Simulation summary

Formula; Space group; System; Method; Theoretical band gap [eV]; experiment
MgZnO2; P3m1, No. 156; +2.4% strain applied along the [0001] axis; HSE06@PBE; 3.4; MgZnO2 (alloy, P63mc): band gap 4.5 eV (film)